Compound & Space group & System & expt. & Method & Remark & Result \\
\hline
tetragonal NbNi$_2$Zn$_3$ & P4/mmm & - & - & PET-OMat-S (machine-learned potential) & - & stiffness matrix element C44 106.6 GPa; ν$_{VRH}$ 0.364; longitudinal sound velocity v$_l$ (polycrystalline) 4.914 km/s; v$_t$ (polycrystal) 2.271 km/s; θ$_D$ from elastic constants 320.4 K \\
CuAu-ordered CuInTe2 & P-4m2 & - & CuInTe2 (I-42d): volume 29.33 Å³/atom (diffraction) & DFT (r2SCAN) & - & volume 30.3 Å³ per atom \\
rhombohedral V$_2$WB$_6$ & R$\bar{3}$m & - & - & DFT (r2SCAN) & - & frequency of the lowest Γ-point optical mode (negative values denote imaginary frequencies) 194.2 cm^-1 \\
hexagonal ordered Si$_{0.5}$Ge$_{0.5}$ & P6$_3$mc & - & Si0.5Ge0.5 (alloy, amorphous): optical gap 1.43 eV (film, hydrogenated a-Si,Ge:H, about 50 at.% Ge, magnetron sputtered, Tauc plot) & hybrid DFT (HSE06) & - & computed band gap E$_g$ 1.11 eV \\
Ba2SeH2 & I4/mmm & - & - & hybrid DFT (HSE06) & doubtful & orientationally averaged effective hole mass (harmonic average) 2.966 m0 \\
Cs2CuAgPo2 & P-4m2 & - & - & PET-MAD-S 1.6 (machine-learned potential) & - & highest phonon frequency at q = 0 for the cell used in the calculation 109.7 cm^-1 \\
orthorhombic PbLaAgSeTe$_2$ & Cmcm & - & - & r²SCAN+SOC & - & heat of formation -0.98 eV/atom \\
rhombohedral ordered In$_{0.625}$Ga$_{0.375}$As & R3m & - & - & BEEF-vdW & doubtful: it includes the strain energy of another functional's geometry & heat of formation -0.23 eV/atom \\
fluorite-type tin(IV) oxide & - & - & SnO2 (P42/mnm): formation enthalpy -579 kJ/mol (298 K) & r²SCAN+D3(BJ)-ATM & - & heat of formation -1.64 eV/atom \\
CdInGaSe2Te2 & C2 & at 4 GPa & - & DFT (PBEsol) & without LO-TO splitting & maximum zone-center phonon frequency (no LO-TO splitting) 248 cm^-1 \\
ScMn5 & F-43m & - & - & DFT (r2SCAN) & not the ground state; doubtful & frequency of the lowest Γ-point optical mode (negative values denote imaginary frequencies) -30.36 cm^-1 \\
rhombohedral thallium mononitrate (TlNO$_3$) & R3m & - & - & DFT (PBEsol) & - & modulus of rigidity (Hill average) 5.03 GPa; VRH Young's modulus 13.78 GPa; stiffness matrix element C11 38.95 GPa; stiffness matrix element C12 20.63 GPa; stiffness matrix element C13 15.16 GPa \\
orthorhombic Be$_2$SnZn$_2$Se$_5$ & Imm2 & - & - & HISS & - & computed E$_g$^dir 1.431 eV \\
TeS2 & C2 & - & - & evGW0@r²SCAN & - & computed E$_g$^dir 3.040 eV \\
tetragonal CuInSn & P4$_2$/mmc & at the lattice parameters of AuInSn & - & DFT (r2SCAN) & - & phonon contribution to the basal-plane electrical resistivity at 300 K 12.94 μΩ-cm; phonon-limited electrical resistivity ρ$_c$ at 300 K 14.17 μΩ-cm; e-ph coupling constant 0.652; electron mean free path (EMFP) at 300 K 8.112 nm \\
In6P5As & Pmm2 & - & - & DFT (PBEsol) & - & computed band gap E$_g$ 0.35 eV \\